Within DFT-PBEsol, SiGe in Imm2 is found to have a cell length a of 3.923 Å, a lattice constant b of 3.926 Å, a cell length c of 16.58 Å, a mass per unit volume of 3.930 g/cm3 and a mean distance to the closest neighbouring atom of 2.387 Å.

Within DFT-PBEsol, Sn$_8$AgAu in C222, orthorhombic (biaxial ε$_∥$ = -0.75%, (001) plane) is found to have a cell length a of 6.457 Å, a lattice constant b of 11.60 Å, a cell length c of 6.612 Å, a mass per unit volume of 8.414 g/cm3, a mean distance to the closest neighbouring atom of 2.858 Å and a smallest first-neighbour distance of silver of 2.861 Å.

Within DFT-PBEsol, Zn$_3$Hg$_2$CdO$_6$ in Cm, monoclinic (biaxial ε$_∥$ = +1.5%, (100) plane) is found to have a cell length a of 18.39 Å, a lattice constant b of 3.400 Å, a cell length c of 5.498 Å, a mass per unit volume of 7.784 g/cm3, a mean distance to the closest neighbouring atom of 2.043 Å and a smallest first-neighbour distance of cadmium of 2.163 Å.

PrCoBi in Pnma was studied in DFT-PBE, where its cell length a equals 7.566 Å, its lattice constant b equals 4.661 Å and its cell length c equals 7.867 Å.

MgCdZn2O4 in P3m1 was studied in DFT-PBEsol, where its cell length a equals 3.308 Å, its cell length c equals 21.65 Å, its mass per unit volume equals 5.367 g/cm3 and its mean distance to the closest neighbouring atom equals 1.989 Å.

Within DFT-PBEsol, InGa2N3 in Cm (+1.5% biaxial strain in the (001) plane) is found to have a cell length a of 17.45 Å, a lattice constant b of 3.339 Å, a cell length c of 5.331 Å, a mass per unit volume of 6.334 g/cm3, a mean distance to the closest neighbouring atom of 1.982 Å and a smallest first-neighbour distance of nitrogen of 1.914 Å.

Ga$_3$NPAs in Cm, monoclinic (biaxial ε$_∥$ = +2%, (001) plane) was studied in DFT-PBEsol, where its cell length a equals 12.47 Å, its lattice constant b equals 3.747 Å, its cell length c equals 5.073 Å, its mass per unit volume equals 5.090 g/cm3, its mean distance to the closest neighbouring atom equals 2.127 Å and its smallest first-neighbour distance of gallium equals 1.963 Å.

TaGa in Cmmm, orthorhombic (-1.5% [010] uniaxial strain) was studied in DFT-PBE, where its cell length a equals 3.640 Å, its lattice constant b equals 4.355 Å, its cell length c equals 4.208 Å, its mass per unit volume equals 12.48 g/cm3, its mean distance to the closest neighbouring atom equals 2.782 Å and its smallest first-neighbour distance of gallium equals 2.782 Å.

Within DFT-PBE, Zn$_6$STe$_5$ in Cm, monoclinic is found to have a cell length a of 15.89 Å, a lattice constant b of 4.285 Å, a cell length c of 10.20 Å, a mass per unit volume of 5.277 g/cm3, a mean distance to the closest neighbouring atom of 2.569 Å and a conventional unit cell angle β of 105.8 degrees.

Within DFT-PBEsol, α-cristobalite SiO$_2$ (biaxial ε$_∥$ = +2.4%, (001) plane) is found to have a cell length a of 5.168 Å, a cell length c of 7.111 Å, a mass per unit volume of 2.101 g/cm3, a mean distance to the closest neighbouring atom of 1.619 Å, a smallest first-neighbour distance of silicon of 1.619 Å and a longest Si–neighbour distance in the first coordination sphere of 1.619 Å. When unstrained SiO2 (cristobalite, P41212) is measured, the density is 2.26 g/cm³ (X-ray density, phase in fly ash sintered at 1200 C, X-ray diffraction). When unstrained SiO2 (α-cristobalite, P41212) is measured, a = 4.978, c = 6.948 Å.

MoN in P6$_3$/mmc, hexagonal (biaxial ε$_∥$ = -1%, (0001) plane) was studied in DFT (LDA), where its cell length a equals 2.790 Å, its cell length c equals 11.29 Å, its mass per unit volume equals 9.596 g/cm3, its mean distance to the closest neighbouring atom equals 2.127 Å, its smallest first-neighbour distance of molybdenum equals 2.111 Å and its longest Mo–neighbour distance in the first coordination sphere equals 2.172 Å. As measured, unstrained MoN (hexagonal) has a density of 9.18 g/cm³ (theoretical density).

ordered Al$_{1.5}$Ga$_{0.5}$O$_3$ in R3, rhombohedral was studied in DFT-PBE, where its cell length a equals 4.865 Å, its cell length c equals 13.22 Å, its mass per unit volume equals 4.534 g/cm3 and its mean distance to the closest neighbouring atom equals 1.885 Å.

Within DFT-PBE, matlockite-type SrFBr in P4/nmm is found to have a cell length a of 4.232 Å, a cell length c of 7.595 Å, a mass per unit volume of 4.554 g/cm3 and a mean distance to the closest neighbouring atom of 2.770 Å. Experiment gives it a = 4.218, c = 7.337 Å.

Within DFT-PBEsol, ordered In$_{0.25}$Al$_{0.75}$P in Pm, monoclinic is found to have a cell length a of 6.456 Å, a lattice constant b of 3.928 Å, a cell length c of 6.806 Å, a mass per unit volume of 3.075 g/cm3, a mean distance to the closest neighbouring atom of 2.382 Å and a conventional unit cell angle β of 90.07 degrees.

CuSiSb2 in P4/mmm (at 6 GPa) was studied in DFT-PBEsol, where its cell length a equals 3.204 Å, its cell length c equals 7.133 Å, its mass per unit volume equals 7.601 g/cm3, its mean distance to the closest neighbouring atom equals 2.858 Å, its smallest first-neighbour distance of antimony equals 2.832 Å and its longest Sb–neighbour distance in the first coordination sphere equals 3.398 Å.

Within DFT-PBE, AlGa$_5$As$_6$ in Cm, monoclinic is found to have a cell length a of 7.057 Å, a lattice constant b of 12.22 Å, a cell length c of 7.056 Å, a mass per unit volume of 4.775 g/cm3, a mean distance to the closest neighbouring atom of 2.491 Å and a conventional unit cell angle β of 109.5 degrees.

Within DFT-PBE, a sheet of TiHf$_3$Se$_4$Te$_4$ is found to have a cell length a of 7.635 Å, a mean distance to the closest neighbouring atom of 2.701 Å and a thickness t measured between outermost atomic centres of 3.390 Å.

Ti$_2$ZrBa$_3$O$_9$ in Cmmm, orthorhombic was studied in DFT-PBE, where its cell length a equals 5.788 Å, its lattice constant b equals 17.36 Å, its cell length c equals 4.123 Å, its mass per unit volume equals 5.955 g/cm3 and its mean distance to the closest neighbouring atom equals 2.177 Å.

SnGe2SiO8 in Cmm2 (+1% biaxial strain in the (001) plane) was studied in DFT-PBE, where its cell length a equals 6.373 Å, its lattice constant b equals 6.499 Å, its cell length c equals 5.865 Å, its mass per unit volume equals 5.742 g/cm3, its mean distance to the closest neighbouring atom equals 1.872 Å and its smallest first-neighbour distance of oxygen equals 1.824 Å.

Within DFT-PBE, ordered Ta$_{0.5}$Nb$_{0.5}$N in P$\bar{6}$m2, hexagonal (-2% [0001] uniaxial strain) is found to have a cell length a of 2.963 Å, a cell length c of 5.661 Å, a mass per unit volume of 11.64 g/cm3, a mean distance to the closest neighbouring atom of 2.220 Å, a smallest first-neighbour distance of nitrogen of 2.219 Å and a longest N–neighbour distance in the first coordination sphere of 2.222 Å.

Within DFT-PBEsol, Zr$_3$NbO$_8$ in R$\bar{3}$m, rhombohedral (pressure: 2.5 GPa) is found to have a cell length a of 3.554 Å, a cell length c of 34.74 Å, a mass per unit volume of 6.484 g/cm3 and a mean distance to the closest neighbouring atom of 2.160 Å.

Ba3SmV2O8 in Amm2 was studied in PBE+U, where its cell length a equals 5.651 Å, its lattice constant b equals 5.640 Å and its cell length c equals 13.11 Å.

ordered Sn$_{1.5}$Ge$_{1.5}$N$_4$ in R$\bar{3}$m, rhombohedral (biaxial ε$_∥$ = +0.75%, (0001) plane) was studied in DFT-PBEsol, where its cell length a equals 6.143 Å, its cell length c equals 15.07 Å, its mass per unit volume equals 6.940 g/cm3, its mean distance to the closest neighbouring atom equals 2.047 Å, its smallest first-neighbour distance of germanium equals 2.026 Å and its longest Ge–neighbour distance in the first coordination sphere equals 2.069 Å.

Within PBE+U, La3ScMn2O8 in P4mm is found to have a cell length a of 4.055 Å and a cell length c of 12.16 Å.